DFT results

* beta-AgAlO2, under biaxial strain of +2.4% in the (010) plane, other dimensions fixed: PBEsol (remark: without LO-TO splitting) maximum zone-center phonon frequency (no LO-TO splitting) 807 cm⁻¹; vs experimental value: unstrained AgAlO2 (3-layer polytype, R-3m): highest zone-centre phonon = 711 cm⁻¹ (powder, Raman)
* TiReS2Se2, 2D slab: WC density of states within about 0.2 eV of the Fermi energy 0.336 states/eV per atom
* Chevrel-phase Mo6InSe8, biaxially strained by +1% in the (0001) plane: PBEsol perpendicular strain ε⊥ along the (0001) normal -0.606 %
* YRu3SnSi (P-6m2, No. 187): RPBE magnetic moment per atom 0.11 Bohr magnetons per atom
* CuAl (P4/mmm, No. 123): PBE crystal density 5.565 g/cc, mean distance to the closest neighbouring atom 2.609 angstrom, a 2.872 angstrom, length of lattice vector c 3.275 angstrom, average of the 12 shortest interatomic distances from the Cu site 2.696 angstrom; vs experimental value: CuAl (body-centered orthorhombic): density = 5.13 g/cm³
* NaSbSeTe, 2D slab, uniaxial strain of -2.4% parallel to the shortest primitive vector: RPBE VBM depth below vacuum 4.72 eV
* HfGeO4 (Cmmm, No. 65): WC average volume per atom 11.1 Å3/atom; vs experimental value: HfGeO4 (I41/a): volume = 10.34 Å³/atom (diffraction)
* Pb4S2SeTe (R3m, No. 160), biaxially strained by -1% in the (0001) plane: PBE a 4.337 angstrom, length of lattice vector c 43.40 angstrom, crystal density 7.748 g/cc, mean distance to the closest neighbouring atom 3.056 angstrom, shortest Pb nearest-neighbour distance 3.008 angstrom, maximum distance from Pb to its first-shell neighbors 3.240 angstrom
* Ti3TaSi4 (Pmmm, No. 47), uniaxially strained by -3.6% along [001]: MACE-MPA-0 (machine-learned potential) average volume per atom 14.9 Å3/atom
* Co2Pt5IrSi8 (Cm, No. 8): LDA (remark: doubtful: it includes the strain energy of another functional's geometry) enthalpy of formation -0.75 eV per atom
* Ti2Al3 (R-3m, No. 166), at the lattice parameters of Co2Al3: PBEsol mean distance to the closest neighbouring atom 2.527 angstrom, average of the 12 shortest interatomic distances from the Ti site 2.629 angstrom
* Mn3Fe5 (Im-3m, No. 229): PBEsol enthalpy of formation 0.09 eV per atom
* wurtzite AlN (P63mc): LDA lowest Γ-point phonon frequency excluding acoustic modes (imaginary reported as negative) 238.8 cm⁻¹
* Y4Hf3MnO14 (R-3m): r2SCAN maximum site-projected spin moment 2.940 μ_B
* TaMo3S6Se2 (Imm2, No. 44), uniaxially strained by +1% along [100]: PBE+D3(BJ) a 3.258 angstrom, cell parameter along the b axis 24.22 angstrom, length of lattice vector c 5.570 angstrom, crystal density 6.189 g/cc, mean distance to the closest neighbouring atom 2.430 angstrom, shortest S nearest-neighbour distance 2.395 angstrom
* hcp Ru, biaxially strained by -1% in the (0001) plane: EAM (force field) (remark: without LO-TO splitting) maximum zone-center phonon frequency (no LO-TO splitting) 325 cm⁻¹
* Cs2AgTaS4 (Fddd, No. 70), uniaxially strained by +1.5% along [100]: AM05 reciprocal of the direction-averaged inverse hole effective mass 1.657 m0, ΔE vs. the undeformed cell 1.185 meV atom⁻¹, stress along the uniaxial loading direction (positive for tension) 0.762 GPa
* DyNi5Al (Pnma): PBE average volume per atom 13.4 Å3/atom
* CdZn3SeTe3 (P3m1, No. 156): PBEsol a 4.273 angstrom, length of lattice vector c 14.15 angstrom, crystal density 5.716 g/cc, mean distance to the closest neighbouring atom 2.604 angstrom, shortest Te nearest-neighbour distance 2.616 angstrom, maximum distance from Te to its first-shell neighbors 2.743 angstrom
* Li2Sr3V4O13 (I4/mmm, No. 139): PBE+U average volume per atom 11.2 Å3/atom
* MnMoGe2 (P21, No. 4), biaxially strained by -1% in the (001) plane: LDA density of states within about 0.2 eV of the Fermi energy 0.723 states/eV per atom, spin polarisation near the Fermi level 3.92 %, maximum site-projected spin moment 2.178 μ_B
* CdZn2Se3 (P3m1, No. 156), uniaxial strain ∥ [11-20]: +1.5%, transverse dimensions constant: PBE effective mass of electrons 0.07 m0
* Au2ZnSiH8 (P3m1, No. 156): optB88-vdW calculated band-gap energy 0.00 eV
* CdZn2S3 (P3m1), on the lattice of CdZn2Se3: LDA Voigt–Reuss–Hill shear modulus 27.32 GPa, isotropic Young's modulus in the Voigt–Reuss–Hill (VRH) scheme 66.23 GPa, C11 76.54 GPa, C12 20.00 GPa, C13 15.04 GPa
* LiOH (P4/nmm, No. 129), uniaxially strained by -0.8% along [110]: PBEsol+D3(BJ)-ATM (remark: without LO-TO splitting) maximum zone-center phonon frequency (no LO-TO splitting) 3734 cm⁻¹; vs experimental value: unstrained LiOH (P4/nmm): highest zone-centre phonon = 3678 cm⁻¹ (powder, infrared absorption)
* ordered Sn0.5Ge0.5 (Imm2, No. 44), uniaxially strained by +2% along [010]: r2SCAN density of states within about 0.2 eV of the Fermi energy 0.060 states/eV per atom, ΔE vs. the undeformed cell 2.873 meV atom⁻¹, stress along the uniaxial loading direction (positive for tension) 1.654 GPa
* La2WSe6 (R-3, No. 148), P = 1.5 GPa: PBE average volume per atom 24.8 Å3/atom
* GaTe, sheet, on the lattice of GaSe: PBEsol+D3 effective mass of electrons 0.27 m0
* beta-SiBr4: r²SCAN+D3(BJ) a 10.06 angstrom, cell parameter along the b axis 6.681 angstrom, length of lattice vector c 10.17 angstrom, crystal density 3.456 g/cc, mean distance to the closest neighbouring atom 2.194 angstrom, conventional unit cell angle β 102.2 °; vs experimental value: a = 10.285, b = 6.763, c = 10.377 Å (single crystal, 271 K, single-crystal X-ray diffraction, on the paper's own axes); SiBr4 (phase not stated): density = 3.292 g/cm³ (194 K, solid)
* ice VIII (H2O) (I41/amd), -1% biaxial strain in the (001) plane: GW (G0W0 from PBE) calculated band-gap energy 8.66 eV; vs experimental value: unstrained H2O (ice, P63/mmc): optical gap = 7.4 eV (ultraviolet absorption edge)
* Sc2YN3 (P-3m1), on the lattice of Sc2InN3: r2SCAN calculated Eg^dir 0.918 eV
* zinc-blende ZnSe, biaxially strained by -3% in the (001) plane: Stillinger-Weber (force field) average volume per atom 22.1 Å3/atom; vs experimental value: unstrained ZnSe (F-43m): volume = 22.55 Å³/atom (diffraction)